First-principles data

When HgCd4SeTe4 (space group R3m) is calculated with r2SCAN50, the calculated energy band gap is 3.0 eV.
We ran GW (G0W0 from r2SCAN) on AlZnAsSe (space group #160) (-1% biaxial strain parallel to (0001)) and found that its calculated energy band gap is 2.7 eV.
When KNO3 (space group R3m) is calculated with HSE12s, the calculated energy band gap is 5.6 eV.
When ZnSbP (space group #24) (using the ZnAsP cell parameters) is calculated with r2SCAN+SOC, the calculated energy band gap is 0.2 eV.
When L12 Rh$_{3}$V (under uniaxial strain of +1.5% in the [111] direction) is calculated with hybrid DFT (HSE06), the calculated energy band gap is 0.0 eV.
We ran HISS on AlGa$_{2}$InN$_{2}$P$_{2}$ (space group #6) and found that its calculated energy band gap is 0.2 eV.
We ran HISS on SnSi$_{3}$O$_{8}$ (space group #81) and found that its calculated energy band gap is 6.9 eV.
When Co$_{6}$MoTi (space group #123) is calculated with HISS, the calculated energy band gap is 0.0 eV.
We ran hybrid DFT (HSE06) on BiInCs$_{2}$I$_{6}$ (space group #148) and found that its calculated energy band gap is 1.1 eV.
When Pb$_{3}$Sn$_{5}$Si$_{2}$ (space group #8) (using the Sn$_{5}$Ge$_{3}$Si$_{2}$ cell parameters) is calculated with TASK, the calculated energy band gap is 0.0 eV.
We ran HISS on La$_{3}$Rb$_{3}$S$_{3}$Te$_{2}$Se (space group #8) and found that its calculated energy band gap is 2.9 eV.
When GeO$_{2}$ (space group #14) is calculated with hybrid DFT (HSE06), the calculated energy band gap is 5.6 eV. Experiment gives GeO2 (rutile, P42/mnm) a band gap of 4.68 eV (10 K, optical absorption).
When SnMg$_{4}$SiO$_{8}$ (space group #216) is calculated with DD-r2SCANH, the calculated energy band gap is 6.6 eV.
When AlSrSi (space group #63) is calculated with optB86b-vdW, the calculated energy band gap is 0.0 eV. In experiments on AlSrSi (phase not stated), the band gap is 0 eV (a metal, no gap).
When Rb$_{2}$TeCl$_{4}$I$_{2}$ (space group #139) (under 4.5 GPa pressure) is calculated with CAM-B3LYP, the calculated energy band gap is 4.0 eV.
When LiHfPtIn (space group F-43m) is calculated with DFT (r2SCAN), the calculated energy band gap is 1.2 eV.
When AgAlO2 (space group Pna21) (+3% uniaxial strain along [001]) is calculated with SCAN0, the calculated energy band gap is 3.4 eV. Experiment gives unstrained AgAlO2 (Pna21) a band gap of 2.83 eV.
When Sn$_{2}$Ge$_{5}$C (space group #35) (+1.6% biaxial strain parallel to (100)) is calculated with SOGGA, the calculated energy band gap is 0.0 eV.
We ran DFT (LDA) on wurtzite BeO (-1% biaxial strain parallel to (10-10)) and found that its calculated energy band gap is 8.1 eV. In the lab, unstrained BeO (wurtzite, P63mc) shows a band gap of 10.6 eV.
We ran DFT (LDA) on Te (space group #65) and found that its calculated energy band gap is 0.0 eV. Experiment gives Te (helical chains) a band gap of 0.33 eV.
When PtSrBaSi (space group #160) is calculated with DFT-PBEsol, the calculated energy band gap is 0.0 eV.
When AgAsSe (space group #164) (using the CuAsSe cell parameters) is calculated with hybrid DFT (HSE06), the calculated energy band gap is 0.0 eV.
When AgYOSe (space group #166) is calculated with DSH+SOC, the calculated energy band gap is 1.9 eV.
We ran optB86b-vdW on PdNiRh$_{4}$La$_{2}$B$_{2}$ (space group #139) (under uniaxial strain of -1.5% in the [001] direction) and found that its calculated energy band gap is 0.0 eV.
When SnCa$_{3}$F$_{2}$ (space group #63) (-0.8% biaxial strain parallel to (001)) is calculated with hybrid DFT (HSE06), the calculated energy band gap is 1.4 eV.
We ran DFT-PBEsol on Al$_{4}$P$_{2}$AsSb (space group #25) and found that its calculated energy band gap is 0.4 eV.
We ran hybrid DFT (HSE06) on Cu$_{2}$MgS$_{2}$ (space group #166) and found that its calculated energy band gap is 2.0 eV.
We ran TM on Lu2RuNi3 (space group R-3m) (-1.2% biaxial strain in the (10-10) plane) and found that its calculated energy band gap is 0.0 eV.
When wurtzite CdTe (space group #186) is calculated with B1WC, the calculated energy band gap is 1.6 eV. In experiments on CdTe (P63mc), the band gap is 1.47 eV (film, UV-Vis absorption).
When Cd$_{2}$MgS$_{2}$Te (space group #156) (under 3 GPa pressure) is calculated with evGW@r2SCAN, the calculated energy band gap is 1.4 eV.
When YLiOSe (space group #160) is calculated with WC, the calculated energy band gap is 2.0 eV.
We ran hybrid DFT (HSE06) on MnCrNb$_{2}$ (space group #225) (under uniaxial strain of +2% in the [001] direction) and found that its calculated energy band gap is 0.0 eV.